trigonal ordered Ga0.875Al0.125P (P3m1) / revPBE / calculated band gap: 1.34 eV
HfSSe, sheet / DFT-r2SCAN / calculated band gap: 0.98 eV
GeSnF2I2, sheet / DFT-HSE06 / calculated band gap: 2.12 eV
Sc2H3P3O9 (P63/m), +3.6% biaxial strain in the (0001) plane / HSE03 / calculated band gap: 6.23 eV
PtPdGe2 (Pmn21) / AM05 / calculated band gap: 0.00 eV
monoclinic Ga2AlPAs2 (Cm), +2% (001) biaxial strain, out-of-plane dimension fixed / HSE06@PBE / calculated band gap: 1.74 eV
orthorhombic CaPbTi2O6 (Amm2) / PBE+U / calculated band gap: 2.68 eV
trigonal ZrNbN2 (P-3m1) / LAK / calculated band gap: 0.00 eV
SeS2 (C2), C2 order with 33% unlike pairs / HSEsol / calculated band gap: 2.12 eV
Sn3Se2Te (P-3m1), +1.5% biaxial strain in the (0001) plane, other dimensions held / DFT-PBEsol / calculated band gap: 0.00 eV
orthorhombic ordered Sn0.125Si0.375Ge0.5 (Pmm2), (001) in-plane biaxial strain of +2% / DFT-PBE / calculated band gap: 0.16 eV
monoclinic ordered Sc0.4In0.2Al0.4N (C2/m) / DFT-PBE / calculated band gap: 1.41 eV
tetragonal CsAgF3 (I4/mcm), -3.6% (100) biaxial strain, out-of-plane dimension fixed / DFT-PBE / calculated band gap: 0.00 eV
RbAg2I3 (Cmcm) / DFT (LDA) / calculated band gap: 1.95 eV
cubic perovskite AlLaO3, uniaxially strained by +3% along [110] / PBE0@PBE / calculated band gap: 5.50 eV; vs measured: unstrained AlLaO3 (amorphous): band gap = 5.6 eV
hexagonal Y2O3 (P-3m1), +2% (10-10) biaxial strain, out-of-plane dimension fixed / HSE06@PBE / calculated band gap: 5.87 eV; vs measured: unstrained Y2O3 (Ia-3): band gap = 5.5 eV
orthorhombic In3PAs2 (Imm2) / revPBE (remark: doubtful: so small a gap may close between the k-points) / calculated band gap: 0.07 eV; vs measured: In3PAs2 (alloy, F-43m): band gap = 0.7 eV (0 K, transmission edge and photoluminescence)
high quartz (SiO2), (11-20) in-plane biaxial strain of -1.2% / DFT-PBE / calculated band gap: 6.95 eV; vs measured: unstrained SiO2 (amorphous, fused silica): band gap = 9.0 eV (298 K)
monoclinic Ga2AlBN4 (Pm) / GW (G0W0@PBE) / calculated band gap: 3.86 eV
orthorhombic Rb4HCl3 (Imma) / DFT-HSE06 / calculated band gap: 4.55 eV
PbZrO3 (P4mm) / HSE06@PBE / calculated band gap: 3.22 eV
hexagonal KPbCO3F (P-6m2) / B3LYP / calculated band gap: 4.79 eV
rhombohedral TaTe2 (R-3m), uniaxially strained by -1.5% along [11-20] / PBE+D3(BJ) / calculated band gap: 0.00 eV; vs measured: unstrained TaTe2 (C2/m): band gap = 0 eV (metallic, no gap)
Hf2TiSnS8, freestanding sheet / DFT-HSE06 / calculated band gap: 1.34 eV
half-Heusler YNiBi (F-43m) / DFT-HSE06 / calculated band gap: 0.33 eV
cubic RbKPtI6 (F-43m) / DFT-r2SCAN / calculated band gap: 0.44 eV
tetragonal SrAg2Zn2 (I4/mmm) / DFT-PBE / calculated band gap: 0.00 eV
diamond (C) / GW (G0W0@PBE) / calculated band gap: 5.55 eV; vs measured: band gap = 5.4 eV (diamond, 298 K)
rutile (TiO2) / PBEsol0 / calculated band gap: 4.04 eV; vs measured: band gap = 3.02 eV (rutile)
BaCl2 (P-62m), -1% uniaxial strain along [11-20] / DFT-PBEsol / calculated band gap: 4.42 eV
rhombohedral ZrMoN2 (R-3m), with the lattice vectors of ZrTiN2 / DFT-PBEsol / calculated band gap: 0.00 eV
trigonal ordered Cd0.5Zn0.5S (P3m1), +3% (0001) biaxial strain, out-of-plane dimension fixed / DFT-HSE06 / calculated band gap: 2.45 eV